[PET-OMat-S (machine-learned potential)] TaWS2Se2 (space group P3m1) (remark: doubtful: it includes the strain energy of another functional's geometry): ΔEf = -0.77 eV per atom
[SCAN] cubic boron arsenide (space group F-43m), biaxially strained by +0.5% in the (001) plane: E(ε) − E(0) = 0.603 meV per atom, average in-plane stress (tensile positive) = 1.640 GPa
[PET-OMat-S (machine-learned potential)] cubic Hf-Ir compound HfIr3 (space group Pm-3m) (remark: without LO-TO splitting): top zone-centre optical mode = 170 cm^-1
[PBE] LiAg3O2 (space group Ibam), +1% biaxial strain in the (001) plane: cell volume per atom = 14.7 Å^3/atom [experimental value: unstrained LiAg3O2 (Ibam): volume 14.10 Å³/atom (diffraction)]
[PBE+D3(BJ)] orthorhombic Mo3WS8 (molybdenum tungsten sulfide) (space group Imm2): unit-cell edge length a = 3.150 Å, unit-cell parameter b = 24.16 Å, unit-cell edge length c = 5.456 Å, density = 5.823 g cm⁻³, avg. NN distance rNN = 2.400 Å, d_min(W–first shell) = 2.399 Å
[RPBE] tetragonal InAlSb2 (indium aluminum antimonide) (space group P-4m2): computed minimum direct band gap = 0.172 eV
[TPSS] In2GaAlO6 (space group P-6m2): ΔEf = -2.07 eV per atom
[PET-OMat-S (machine-learned potential)] galena (PbS) (space group Fm-3m), +1.5% biaxial strain in the (001) plane, other dimensions held (remark: without LO-TO splitting): top zone-centre optical mode = 34 cm^-1 [experimental value: unstrained PbS (Fm-3m): highest zone-centre phonon 65 cm⁻¹ (at 300 K)]
[PBE] ZrPbS (space group P4/nmm), -4.5% biaxial strain in the (001) plane, other dimensions held (remark: doubtful: it includes the strain energy of another functional's geometry): E(ε) − E(0) = 127.0 meV per atom
[r²SCAN] K2AgSbS4 (space group Fddd): ΔEf = -0.74 eV per atom
[r²SCAN] tetragonal Mn-Fe-Pt-Ni compound MnFePt3Ni3 (space group P-4m2), biaxially strained by +3% in the (001) plane: cell volume per atom = 13.4 Å^3/atom
[PW91] tetragonal Sr2H2ClBr (space group P4mm), +1.6% [100] uniaxial strain: computed minimum direct band gap = 4.068 eV